Simulation summary

According to GGA-PBE, ordered Ba0.5Ca0.5TiO3 [P4mm] has a static permittivity of 85.
At the GFN1-xTB (tight binding) level, WZ AlAs shows a lowest optical phonon at the zone centre (negative if imaginary) of 38.34 cm⁻¹.
According to PBE+D3(BJ), PtSTe [P3m1] (at 1 GPa) has a volume of 20 Å³ per atom.
At the HSE06@PBE level, HfSiC2 [P3m1] (38% unlike-species pairs, P3m1 ordering) shows a theoretical band gap of 1.4 eV.
At the GFN1-xTB (tight binding) level, ordered InP0.5As0.5 [P-4m2] ((001) biaxial strain, ε = +1%) shows a volume of 27 Å³ per atom.
According to r²SCAN, Li9Ge4 [P6_3/mmc] has a density of states within about 0.4 eV of the Fermi level of 0.195 states/eV per atom.
At the HSE06@PBE level, ordered Mg0.25Zn0.75O [Amm2] (-1.6% [010] uniaxial strain) shows a theoretical band gap of 3.0 eV. In experiments on Mg0.25Zn0.75O (alloy, P63mc), the band gap is 3.83 eV (film, optical absorption).
According to HSE, PbSrTi2O6 [P4mm] (fixed BaSrTi2O6 cell) has a theoretical smallest direct gap of 3.898 eV.
According to rev-vdW-DF2, ordered W0.25Mo0.75Se1.25Te0.75 [P3m1] has an energy of formation of -0.5 eV per atom.
According to GGA-PBE, Hf2CN [C2] (+2.25% biaxial strain in the (001) plane) has a volume of 13 Å³ per atom.
According to GGA-PBE, Ag5AuIn2 [C222] (uniaxial ε_[010] = +1.6%, ε⊥ = 0) (remark: doubtful: the k-mesh, or the interpolation on it, may be too coarse) has a density of states within about 0.2 eV of the Fermi level of 0.293 states/eV per atom.
According to GGA-PBE, Rb2MnS2 [Ibam] (remark: not the ground state) has a net moment of 1.0 μB per atom.
At the GGA-PBE level, VS2 [P-3m1] shows a density of states within about 0.2 eV of the Fermi level of 0.687 states/eV per atom and a mean Fermi velocity of 3.395 10⁵ m/s.
At the r²SCAN level, ordered Ge0.25Si0.75O2 [C2/m] shows a mean electron mass of 0.47 electron masses.
At the rev-vdW-DF2 level, WSn2S3Se3 [P3m1] shows a density of states within about 0.2 eV of the Fermi level of 0.222 states/eV per atom.
According to GGA-PBEsol, HgMnSSe [Cm] ((001) biaxial strain, ε = +4.5%) has a volume of 25 Å³ per atom.